First-principles data

- monoclinic CdV4O11 (space group C2/m), (100)-oriented surface: r2SCAN meta-GGA ionization potential 8.79 eV
- tetragonal Mn4FeAs4 (space group I4/m): r2SCAN meta-GGA ΔH_f -0.34 eV/atom
- monoclinic MnGeO4 (space group P2/c): r2SCAN meta-GGA density ρ 5.79 g/cm^3, ΔE vs. competing phases 34 meV atom⁻¹, cohesion energy 4.93 eV/atom
- Si(BO3)F (space group R3): G₀W₀@r2SCAN calculated minimum direct band gap (G0W0+SOC) 10.65 eV, calculated offset of the smallest direct gap above the band gap in G0W0 with SOC 0.20 eV
- orthorhombic magnesium germanium nitride (space group Pna2_1): HSE06 hybrid DFT mean atomic volume 11.7 A^3/atom
- ZnIrSbS2 (space group Pca21): r2SCAN+rVV10 mean atomic volume 18.6 A^3/atom
- MgBe2S3 (space group R3m): HSE06 hybrid DFT magnetic moment 0.00 μ_B/atom
- cubic Fe3InO6 (space group Ia-3): r2SCAN+U ΔH_f -1.71 eV/atom
- orthorhombic Re2RhB (space group Cmcm), (041)-oriented surface: r2SCAN meta-GGA specific surface energy 2.83 J/m2
- CaAl2Si2-type BaMg2As2 (space group P-3m1), temperature: 300, bands: hse06, carriers: holes, doping: 19: strained cells' stresses (r2SCAN) input longitudinal modulus for the AMSET calculation 98 GPa
- monoclinic Mo4Al3Ge5 (space group Pm): r2SCAN meta-GGA mean atomic volume 15.8 A^3/atom
- monoclinic chromium(III) vanadate (space group Cc): r2SCAN+U mean atomic volume 10.0 A^3/atom [expt.: CrVO4 (Cmcm): volume 11.38 Å³/atom (diffraction)]
- monoclinic LaYO2(O2) (space group Cm): r2SCAN meta-GGA mean atomic volume 14.1 A^3/atom
- theta-CuGa2 (space group P4/mmm), spin-orbit: if heavy: r2SCAN meta-GGA r2SCAN resistivity of a square wire of width 8 nm at 300 K, including any spin-orbit correction 14.1 μΩ cm
- orthorhombic Lu2ScO3 (space group Pmmn): r2SCAN meta-GGA mean atomic volume 15.9 A^3/atom
- monoclinic diantimony triselenide (space group C2/m): r2SCAN+rVV10 modulus of rigidity (G) 18 GPa, modulus of elasticity 45 GPa